Calculated properties

compound	space group	method	mean atomic volume [Å^3/atom]	lab value
orthorhombic BeRb2SnTe4	Fddd	r2SCAN+rVV10	38.4	-
trigonal CaLa5	P-3m1	r²SCAN	39.4	-
orthorhombic AuGe	Pmma	r²SCAN	20.5	-
CsTlNi2Cr3O12	P213	r2SCAN+U	14.6	-
tetragonal NiRuSi4	P4/mmm	r²SCAN	13.9	-
cubic Ga12K4P10Zn	I-43m	r²SCAN	20.6	-
orthorhombic AsBGeO12Ta2Tl2	P212121	r²SCAN	13.8	-
rhombohedral C3HfTa4	R-3m	r²SCAN	13.5	-
hexagonal GaO	P63/mmc	r²SCAN	13.0	-
monoclinic Ag6Al7O12	C2/m	r²SCAN	11.0	-
trigonal As3Li5MgZn	P3m1	r²SCAN	16.7	-
Ti2O3	Immm	r²SCAN	10.5	Ti2O3 (R-3c): volume = 10.53 Å³/atom (diffraction)
orthorhombic CuHfRbS3	Cmcm	r²SCAN	22.4	-
hexagonal GeTaW	P-62m	r²SCAN	15.9	-
monoclinic F4OV	P21/m	r²SCAN	14.3	-
tetragonal CuLi2Si2	I41/amd	GGA-PBEsol	13.5	-